Simulation summary

Q: What does r²SCAN give for Al₂BaSi₂ (I4/mmm, No. 139)?
A: The solar absorptance of a flat surface is 57 %, the localized surface plasmon resonance quality factor −ε1/ε2 at 300 nm is 0.50, the 300 nm reflectivity is 61 %, the visible light transmittance of a film 10 nm thick is 25 % and the ΔR between polarizations at 300 nm is 25 points.

Q: What does r2SCAN+rVV10 give for La₂CaGeCl₄ (P3̄m1, No. 164)?
A: The ΔHf is -2.28 eV per atom.

Task: estimate the HSE06+D3 result for Mn₂CaP₂ (P3̄m1, No. 164).
Answer: magnetic moment per atom 0.00 μ_B/atom

Q: What does a calculation of masses (PBEsol's bands fitted to HSE06's, with spin-orbit coupling) give for Ga₂InAsP₂ (Imm2, No. 44) (carriers: holes)?
A: The assured HSE06 complexity factor for holes is 1.5 and the HSE06 minimum direct VB1–VB2 splitting near the VBM is 0.11 eV.

Q: What does r²SCAN give for OsSbP (Pmn2₁, No. 31) (remark: without LO-TO splitting)?
A: The highest optical phonon frequency at Γ is 449 cm-1.

Q: What does derived from harmonic phonons (r2SCAN+U, with PBEsol+U's Born charges) give for CaV3O7 (Pnma)?
A: The harmonic volumetric phonon heat capacity ρc_v at 298 K calculated with r²SCAN+U is 2.31 MJ/(m³·K).

In experiments on MnBa2S3 (Pnma), the volume is 26.93 Å³/atom (diffraction).
Task: estimate the r2SCAN+rVV10 result for MnBa₂S₃ (Pnma, No. 62).
Answer: V/N 26.9 Å^3/atom

Q: What does PBEsol give for C15 NaPt2 (Fd-3m)?
A: The resistivity of a square wire of width 8 nm at 300 K is 30.2 μΩ cm.